DFT results

* ScGaAlN3 (space group I4mm), under uniaxial strain of +3% in the [110] direction: PBE (remark: doubtful) electron effective mass m* 0.30 m0
* SnGe3Se4 (space group Pm), +1.5% (001) biaxial strain: rev-vdW-DF2 average volume per atom 25 Å3/atom
* TiO2 (space group P6222), -2% biaxial strain in the (10-10) plane: PBE average volume per atom 20 Å3/atom [experiment: unstrained TiO2 (P42/mnm): volume 10.41 Å³/atom (diffraction)]
* W4SSe7 (space group Pm), under +3.6% shear between [010] and [001]: HSE06@PBE theoretical E_g^dir 1.551 eV
* WMoO6, nanosheet, ε = +1.5% along the shortest lattice translation, zero transverse strain: HSE06 (remark: doubtful) ionization energy 9.2 eV
* WMoN2 (space group P-6m2), under +5.4% shear between [11-20] and [0001]: PET-MAD-S 1.6 (machine-learned potential) E_strained − E_unstrained 22.62 meV atom⁻¹, shear stress component 13.67 GPa
* MgMnTe2 (space group P-4m2), -1.2% uniaxial strain along [001]: LDA theoretical energy band gap 1.5 eV
* CdCuAl4O8 (space group F-43m), +1% (001) biaxial strain: PBE net magnetic moment μ 0.1 μ_B/atom
* GaAl5P6 (space group Pm): PBE theoretical energy band gap 1.6 eV
* Ca2ZrTiO6 (space group P4/mmm): r2SCAN heat of formation -3.4 eV per atom
* In4AlPSb4 (space group P4mm), at 4 GPa: SevenNet-l3i5 (machine-learned potential) average volume per atom 24 Å3/atom
* CaMn2Ga2 (space group I4/mmm): MACE-MPA-0 (machine-learned potential) Hill shear modulus 27.61 GPa, VRH Young's modulus 72.13 GPa, c11 67.85 GPa, c12 50.39 GPa, c13 58.62 GPa, c33 113.5 GPa
* C54 TiSi2 (space group Fddd), at 3 GPa: r2SCAN longest Si bond length in the first coordination shell 2.771 Å, ΔV/V -1.945 %
* NdLa (space group R-3m), -0.75% (0001) biaxial strain: PBEsol density of electronic states g(E) within roughly 0.2 eV on either side of the Fermi level 7.721 states/eV per atom, average Fermi velocity 0.708 10⁵ m/s, spin polarization near E_F 82.81 %, largest on-site spin moment 3.515 Bohr magnetons
* beta-gallium selenide: GW (G0W0@PBE) theoretical E_g^dir 1.792 eV [experiment: smallest direct gap 1.97 eV (powder, diffuse reflectance)]
* Sr2CuO4 (space group I4/mmm), +1.5% uniaxial strain along [001]: vdW-DF (remark: doubtful) density of electronic states g(E) within roughly 0.2 eV on either side of the Fermi level 0.610 states/eV per atom
* AuAl (space group R-3m): r2SCAN+D3(BJ) heat of formation -0.3 eV per atom [experiment: AuAl (phase not stated): formation enthalpy -18.5 kcal/mol (298 K)]
* RuIr5 (space group C2/m): rSCAN theoretical energy band gap 0.0 eV
* As2SeTe2, nanosheet, same cell size and shape as Sb2SeTe2: PBE conduction band minimum below the vacuum level 4.9 eV
* AlBN2 (space group P-6m2): HSE06 theoretical energy band gap 3.6 eV
* Pd2GeSi (space group Pmc2_1): r2SCAN theoretical energy band gap 0.0 eV
* delta′-niobium nitride: LDA density of electronic states g(E) within roughly 0.2 eV on either side of the Fermi level 0.290 states/eV per atom, average Fermi velocity 4.627 10⁵ m/s, energy per atom referenced to the WC-type structure 147.3 meV atom⁻¹
* Ce3In (space group Pm-3m), +1.5% (110) biaxial strain: WC net magnetic moment μ 0.5 μ_B/atom
* HfZrTi2N4 (space group Pmmm), -0.8% biaxial strain in the (010) plane: MACE-MPA-0 (machine-learned potential) E_strained − E_unstrained 2.534 meV atom⁻¹, mean in-plane stress (negative in compression) -4.721 GPa
* YAl3O6 (space group R3): mBJ electron effective mass m* 0.59 m0
* HgS (mercury sulfide) (space group P6_3mc), initial structure: P63mc, variant 2: PBEsol c44 13.27 GPa, total energy with respect to the P63mc structure (form 1) 0.05 meV atom⁻¹, Poisson's ratio (Voigt–Reuss–Hill average) 0.379, aggregate compressional wave velocity V_P 3.269 km/s, v_t (polycrystal) 1.441 km/s, θ_D from the mean sound velocity 164.4 K [experiment: HgS (cinnabar, P3121): longitudinal speed of sound 2.4 km/s, transverse speed of sound 1.27 km/s; HgS (phase not stated): Debye temperature 152 K (calorimetric, extrapolated to 0 K)]
* TiSiO4 (titanium orthosilicate) (space group Cmmm), biaxially strained by +2% in the (001) plane, cell otherwise fixed: PBE (remark: doubtful) wavenumber of the lowest-lying optical phonon at the Brillouin zone centre (negative if imaginary) -116.2 cm-1, average electronic part of the relative permittivity 5.821
* BaSrO2 (space group R-3m), -3% (0001) biaxial strain: MACE-MPA-0 (machine-learned potential) E_strained − E_unstrained 16.76 meV atom⁻¹, mean in-plane stress (negative in compression) -4.787 GPa
* La2AuZn (space group P4/mmm), +1.6% (001) biaxial strain: PBE density of electronic states g(E) within roughly 0.2 eV on either side of the Fermi level 0.965 states/eV per atom, mean in-plane stress (negative in compression) 1.239 GPa
* SiC3 (space group P-4m2): PBEsol (remark: without LO-TO splitting) highest-frequency Γ mode without LO–TO splitting 1055 cm-1
* Pt3Ni4 (space group Cm), in the ferromagnetic phase: LDA density of electronic states g(E) within roughly 0.4 eV on either side of the Fermi level 1.537 states/eV per atom, spin polarization near E_F -47.13 %, largest on-site spin moment 0.801 Bohr magnetons
* In2Ga3AlN6 (space group P3m1): PBEsol cell length a 3.281 Å, lattice parameter c 16.14 Å, density 6.066 g/cm³, average distance from each atom to its closest neighbor 1.959 Å